Calculated properties

Within HSE06, AgCu2I4 (P-42m) (at 1 GPa) is found to have a calculated band gap of 0.0 eV. N (P-1) (+0.75% uniaxial deformation along [010]) was studied in r2SCANh, where its calculated band gap equals 8.4 eV. When N2 (Pa-3) is measured, the optical gap is 8.5 eV (film, 6 K, VUV absorption). Within PBEsol, LaYNi2Ge4 (Amm2) (+0.75% biaxial strain in the (001) plane) is found to have a calculated band gap of 0.0 eV. Within LDA, Ag4CuIn intermetallic (F-43m) is found to have a calculated band gap of 0.0 eV. Within optB88-vdW, tungsten germanide (WGe2) (I4/mmm) (biaxial ε∥ = -2.4%, (110) plane) is found to have a calculated band gap of 0.0 eV. Within HSE06, barium vanadium oxide (Ba2VO4) (I4/mmm) (remark: doubtful) is found to have a calculated band gap of 2.2 eV. Within rSCAN, copper niobium oxide (CuNb13O33) (C2/m) (biaxial ε∥ = +4.5%, (100) plane) is found to have a calculated band gap of 1.2 eV. NbVFe6 intermetallic (P-6m2) was studied in PBEsol, where its calculated band gap equals 0.0 eV. Within WC, Ba2Pt intermetallic (R-3m) is found to have a calculated band gap of 0.0 eV. Within GW (G0W0 from HSE06), ScPbIO6 (P312) is found to have a calculated band gap of 4.6 eV. zirconium tungsten hafnium carbide (ZrW2HfC4) (C2/m) was studied in LAK, where its calculated band gap equals 0.0 eV. Within PBEsol, a sheet of ScGeBiTe4 (+1% biaxial strain in its plane) is found to have a calculated band gap of 0.9 eV.